Calculated properties

cadmium zinc selenide (CdZnSe2) (space group Pna2_1, orthorhombic) by PBE0 => computed energy gap 2.54 eV [lab value: CdZnSe2 (alloy, F-43m): band gap 2.1 eV (experimental value quoted from Adachi's 2009 compilation)]
CuAl6 intermetallic (space group C2/m, monoclinic) by HSE => computed energy gap 0.00 eV
Mo3S4Te2 (space group P3m1, trigonal) by HSE06+D3(BJ) => computed energy gap 0.00 eV
Hf2SnS4Se2 (space group P3m1, trigonal) by HSE06+D3(BJ) => computed energy gap 1.30 eV
niobium vanadium oxide (NbVO5) (space group Cc, monoclinic) by LAK => computed energy gap 2.46 eV
SbAs3S4Te2 (space group Cm), on the lattice of SbGa3S4Te2 by M08-HX => computed energy gap 3.15 eV
MgSnP2O8 (space group C2/m, monoclinic) by B3PW91 => computed energy gap 5.16 eV
C2N2Te4 (space group P2_1/c, monoclinic) by HISS => computed energy gap 2.04 eV
Sc3S2 (space group R-3m) by LDA => computed energy gap 0.00 eV
Co2SiGe (space group P2_1, monoclinic) by HSEsol => computed energy gap 0.00 eV
Zr3GeO8 (space group I-42m, tetragonal) by HSE => computed energy gap 5.77 eV
AgAuSn intermetallic (space group F-43m, cubic) by HSE => computed energy gap 0.00 eV